DFT results

In experiments on TlS (I4/mcm), the band gap is 0.9 eV. tetragonal TlS (#140) was studied in r2SCAN meta-GGA, where its computed band gap Eg equals 0.83 eV. Within PET-OMat-S (machine-learned potential), YScAlN3 (#15) is found to have a G_VRH of 100.2 GPa, a Young's modulus (Voigt–Reuss–Hill average) of 253.7 GPa and a maximum zone-centre phonon frequency ω_max of the modelled cell of 656.0 cm-1. Within PBE+D3, ordered ZnS0.75Se0.25 (#156) is found to have a computed largest eigenvalue gap in the neighborhood of the Fermi level of 1.679 eV and a computed energy separation between the highest filled and lowest empty states of 1.679 eV. B substituting for C (site 1 of 4) in GeSi4C4Sn (Cm) (1 in 12) was studied in DFT (PBE), where its unit cell dimension a equals 5.753 angstrom, its cell parameter along the b axis equals 3.322 angstrom, its unit cell dimension c equals 14.30 angstrom, its average distance from the impurity site to the 4 nearest atoms equals 2.010 angstrom and its lattice volume change on a per-atom basis equals 1.412 %. A neutral missing Si atom (site 2 of 6) in Si6Ge5Sn (#156) (36-atom cell) was studied in DFT (PBE) (remark: doubtful), where its cell spin magnetic moment equals 0.221 Bohr magnetons and its largest atomic spin magnetic moment equals 0.020 Bohr magnetons. Ti2Ta2NbVC6 (Amm2) was studied in r2SCAN meta-GGA, where its density equals 8.833 g/cm³, its mean NN distance equals 2.143 angstrom, its unit cell dimension a equals 4.388 angstrom, its cell parameter along the b axis equals 4.389 angstrom, its unit cell dimension c equals 13.15 angstrom and its average distance d_avg from Nb to the 6 nearest atoms equals 2.198 angstrom. In experiments on TiSi (Pnma), a = 6.55, b = 3.64, c = 4.99 Å (published cell of synthetic TiSi, on the paper's own axes). Within DFT (PBE), B27 TiSi is found to have a unit cell dimension a of 6.532 angstrom, a cell parameter along the b axis of 3.647 angstrom and a unit cell dimension c of 5.007 angstrom. Within DFT (PBEsol), the (110) surface plane of MnFe (#123) (5.1 Å film) (remark: doubtful) is found to have a surface energy per unit area of 3.98 J m⁻².